Calculated properties

HgMgSeTe (space group R3m), (11-20) surface, 13.5 Å film | GGA-PBE | electron affinity 4.26 eV
HfTiSi2O8 (space group I-4m2), neutral Si vacancy (site 1 of 2), 36-atom cell | GGA-PBE | calculated gap between the highest occupied and lowest unoccupied levels 0.101 eV
rhombohedral chromium silicon telluride (space group R3̄), isolated sheet, 2-layer | PET-OMat-S+D3(BJ) (machine-learned potential) | energy of cleavage 0.45 J m⁻²
BaSrBi (space group Imm2) | RPBE (remark: doubtful: it includes the strain energy of another functional's geometry) | E_f -0.71 eV/atom
orthorhombic Sb₂SeS₂ (space group Pnma) | MACE-MPA-0+D3(BJ) (machine-learned potential) | E_f -0.35 eV/atom
tetragonal SnTiO₄ (110) surface (space group I4₁md), slab thickness = 7.1 Å | rVV10 | calculated band gap 2.21 eV
Ba4Mg2In2Si3Ge (space group Fmm2) | r²SCAN | D(E) averaged from about 0.4 eV below to about 0.4 eV above E_F 0.424 states/eV per atom
rhombohedral ordered MgS₀.₅Se₀.₅ (space group R3̄m), As at the S position, 1/8 substitution | GGA-PBEsol (remark: doubtful: the moment doesn't fit the electron count, so bands are partly filled on this k-mesh) | net magnetic moment of the simulation cell (spin only) 0.867 Bohr magnetons | maximum local spin moment 0.212 Bohr magnetons
In2AlNP2 (space group P3m1), neutral N-on-P antisite (next to 1 Al and 3 In), 24-atom cell, from the pure elements | GGA-PBEsol | energy of formation -0.15 eV
NiAs-type SnCu (101̄0) surface (space group P6₃/mmc), slab thickness = 3.6 Å | r²SCAN | mean NN distance 2.541 Å | slab thickness d between the centres of the outermost atoms 1.791 Å | minimum interatomic distance 2.502 Å
TlIn (space group R-3m), Cd substituting for Tl, 1 in 16 | PET-OMat-S (machine-learned potential) | substitution energy 0.01 eV
monoclinic gadolinium indate (space group C2/m) | GGA-PBE | maximum local spin moment 6.772 Bohr magnetons
1T-SnSe2 (space group P-3m1), sheet, 1 layer | PBE+D3(BJ) | ionization energy 5.95 eV
hexagonal cadmium telluride | r²SCAN | mean atomic volume 35.3 Å3/atom; vs experimental value: CdTe (F-43m): volume = 34.01 Å³/atom (diffraction)
monoclinic magnesium titanate (space group C2/m) | MACE-MPA-0 (machine-learned potential) (remark: without LO-TO splitting) | top zone-centre optical mode 813 cm^-1; vs experimental value: MgTiO3 (R-3): highest zone-centre phonon = 714 cm⁻¹ (powder, 293 K, Raman spectroscopy)
stage-1 LiC₆, B at the C position, dopant: B, 8.33% | r2SCAN+D3(BJ) | D(E) averaged from about 0.4 eV below to about 0.4 eV above E_F 0.109 states/eV per atom
hexagonal Mo₃CrN₄ (space group P6̄m2) | GGA-PBEsol (remark: doubtful) | D(E) averaged from about 0.4 eV below to about 0.4 eV above E_F 0.549 states/eV per atom
hexagonal IrAl₃ (112̄0) surface (space group P6₃/mmc), slab thickness = 4.3 Å | LDA | surface energy per unit area 1.73 J m⁻²
In3PAsSb (space group Cm) | GGA-PBEsol | mean atomic volume 29.2 Å3/atom
cubic cobalt (111) surface (space group Fm3̄m), slab thickness = 18.3 Å | GGA-PBE | net spin moment 1.65 μB per atom
orthorhombic FeNiSi₂ (space group Pmn2₁) | MACE-MPA-0 (machine-learned potential) | arithmetic mean of the Voigt and Reuss shear moduli 103.7 GPa | Young's modulus E in the Hill approximation 259.1 GPa | VRH Poisson's ratio 0.249 | speed of sound (longitudinal, polycrystalline) 7.187 km s⁻¹ | polycrystalline shear wave velocity 4.156 km s⁻¹ | Debye characteristic temperature from elastic data 603.3 K
monoclinic CoNbO₄ (100) surface (space group C2/m), slab thickness = 11.5 Å | PBEsol+U (remark: doubtful: the cells may differ in a second way, such as a distortion that only some of them made, so their differences needn't come from the stated change) | ionization energy 7.94 eV
orthorhombic ordered Hf₀.₅Ti₀.₅O₂ (100) surface (space group Pmma), slab thickness = 5.8 Å | GGA-PBEsol | electron affinity 4.25 eV
orthorhombic ordered Hf₀.₅Ti₀.₅N (010) surface (space group Pmmn), slab thickness = 6.6 Å | r²SCAN | surface energy per unit area 1.58 J m⁻²